First-principles data

formula & symmetry & system & functional & remark & result & expt. \\
\hline
nickel silicide (NiSi2) & Pnnm & - & hybrid DFT (HSE06) & - & volume 13 Å³/atom & NiSi2 (Fm-3m): volume 13.17 Å³/atom (diffraction) \\
ordered Sn0.125Ge0.125Si0.75 & R3 & - & DFT (PBEsol) & doubtful & phonon-limited resistivity at 300 K 152 μΩ cm & - \\
intermetallic Ti2WNi & Fm-3m & +1.5% [001] uniaxial strain & hybrid DFT (HSE06) & - & theoretical band gap 0.0 eV & - \\
GdFe2Si2 & I4/mmm & - & DFT (r2SCAN) & doubtful; without LO-TO splitting & top optical phonon 403 cm-1 & - \\
strontium tin sulfide (Sr6SnS8) & Fm-3m & - & DFT (PBEsol) & - & hole mass (harmonic mean over directions) 0.585 m_e; shear modulus (Hill average) 28.90 GPa; Young's modulus (Hill average) 72.16 GPa; elastic constant C11 103.5 GPa; elastic constant C12 19.92 GPa & - \\
ordered AlP0.25As0.75 & Pmm2 & - & hybrid DFT (HSE06) & - & energy of formation -0.7 eV/atom & - \\
ZnGeO3 & R32 & - & HISS & - & theoretical smallest direct gap 4.934 eV & - \\
BiAlScLiO6 & R3 & -1.5% [1-100] uniaxial strain & AM05 & - & volume 11 Å³/atom & - \\
strontium oxide (SrO2) & Immm & - & HSE06+BSE & - & binding energy of the lowest direct exciton 2.031 eV & - \\
Au2RbAsSe4 & I222 & under an applied pressure of 1.5 GPa & DFT (LDA) & doubtful: it relaxed to a cell whose proportions differ from the given one's by over 8% & volume 25 Å³/atom & - \\
ZnScAsO & R-3m & - & MACE-MPA-0 (machine-learned potential) & - & lowest optical phonon at the zone centre (negative if imaginary) 79.75 cm⁻¹ & - \\
Cu2SiSe3 & Cc & - & PET-OMat-S (machine-learned potential) & - & volume 21 Å³/atom & - \\
InAgSiSe4 & I-4 & - & DFT (r2SCAN) & - & lattice constant a 5.811 Å; lattice constant c 10.80 Å; density 5.159 g/cm³; mean distance to the nearest neighbour 2.392 Å & - \\
PbSnSe4O12 & P-1 & - & MACE-MPA-0 (machine-learned potential) & - & transverse speed of sound in a polycrystal 1.583 km/s; elastic Debye temperature 205.1 K & - \\
intermetallic InSnBi & F-43m & - & PBEsol+D3(BJ) & - & lowest optical phonon at the zone centre (negative if imaginary) 73.55 cm⁻¹ & - \\
beryllium cadmium zinc sulfide (BeCdZn2S4) & I-42m & - & PET-OMat-S (machine-learned potential) & - & bulk modulus 70 GPa & - \\